First-principles data

Calculations on TiCu₃S₄ in I4̄2m with PET-MAD-S 1.6 (machine-learned potential) yield an atomic volume of 18.2 A^3/atom.
Calculations on Cu₂ZnPd in Fm3̄m with DFT-PBEsol yield an atomic volume of 12.7 A^3/atom.
Calculations on LiTaIrAl in F4̄3m with DFT-PBEsol yield an atomic volume of 14.2 A^3/atom.
With optB88-vdW, we obtain for MgY₂Rh₂ in Immm (P = 1.5 GPa) an atomic volume of 20.7 A^3/atom.
Calculations on Sc4Ru in I4/m with PET-MAD-S 1.6 (machine-learned potential) yield an atomic volume of 21.6 A^3/atom.
With PET-OMat-S+D3(BJ) (machine-learned potential), we obtain for Cs4BeSb2 in R-3m an atomic volume of 49.1 A^3/atom.
Calculations on Au3PSe4 in I-42m with DFT-PBEsol yield an atomic volume of 24.2 A^3/atom.
With PET-OMAD-S (machine-learned potential), we obtain for ZnGa₂SnN₄ in Pmm2 an atomic volume of 12.4 A^3/atom.
Calculations on NiGeN₂ in P6₃/mmc with DFT-PBEsol yield an atomic volume of 10.2 A^3/atom.
Calculations on Ge5SnS5Te in P3m1 (-1.2% biaxial strain in the (0001) plane) with DFT (LDA) yield an atomic volume of 21.4 A^3/atom.
Calculations on BaHgPH in P4/nmm with DFT (r2SCAN) yield an atomic volume of 22.3 A^3/atom.
Calculations on Ti₂Ir₂BiSb in P4̄m2 with DFT-PBEsol yield an atomic volume of 19.6 A^3/atom.
Calculations on BaZn₂SiGe in Imm2 with mBEEF yield an atomic volume of 21.4 A^3/atom.
Calculations on TiRh3 in Pm-3m (-3% uniaxial strain along [001]) with hybrid DFT (HSE06) yield an atomic volume of 13.6 A^3/atom. As measured, unstrained TiRh3 (Pm-3m) has a volume of 13.96 Å³/atom (diffraction).
With SevenNet-l3i5 (machine-learned potential), we obtain for VNi₂Si₃ in P4̄m2 an atomic volume of 13.3 A^3/atom.
Calculations on Lu₃Ni₂Au in P4/mmm with hybrid DFT (HSE06) yield an atomic volume of 19.3 A^3/atom.
Calculations on Cd₅Hg₂S₆Se in Imm2 (-2% strain applied along the [100] axis) with DFT-PBEsol yield an atomic volume of 25.2 A^3/atom.
With HSEsol, we obtain for FeNi₂Ge in Fm3̄m an atomic volume of 11.4 A^3/atom.
Calculations on Ba2SrNSb in P4/mmm with DFT (LDA) yield an atomic volume of 29.8 A^3/atom.
With DFT (LDA), we obtain for GaAl₃N₃As in Cm (P = 8 GPa) an atomic volume of 12.3 A^3/atom.
Calculations on CdZnTe2 in Cm with hybrid DFT (HSE06) yield an atomic volume of 32.0 A^3/atom.
Calculations on RbK2LaBr6 in R3 (+0.5% biaxial strain in the (0001) plane) with N12 yield an atomic volume of 42.5 A^3/atom.
With DFT-PBEsol, we obtain for Ta₂Nb₂Pt in Cm (+1.2% strain applied along the [010] axis) an atomic volume of 17.1 A^3/atom.
With DFT-PBEsol, we obtain for SrCa₂Ni₃Si₆ in C2/m an atomic volume of 17.5 A^3/atom.
Calculations on CuPN2 in I-42d (+1.5% uniaxial strain along [110]) with DFT-PBEsol yield an atomic volume of 9.5 A^3/atom.
Calculations on Y₂AgSn in Fm3̄m with DFT-PBEsol yield an atomic volume of 24.2 A^3/atom.
With hybrid DFT (HSE06), we obtain for In3Al2As5 in I-4m2 an atomic volume of 26.1 A^3/atom.
With DFT (r2SCAN), we obtain for NbAl₂ in P2/m an atomic volume of 16.5 A^3/atom.
Calculations on AgInSTe in I2₁2₁2₁ with DFT-PBEsol yield an atomic volume of 28.0 A^3/atom.
Calculations on Ti₂CCl₂ MXene with r2SCAN+D3(BJ) yield an atomic volume of 15.3 A^3/atom.
With vdW-DF3-opt1, we obtain for BiInSb₂S₆ in Cm an atomic volume of 24.0 A^3/atom.
Calculations on RbNaCdSe₂ in I4̄m2 with mBEEF yield an atomic volume of 30.1 A^3/atom.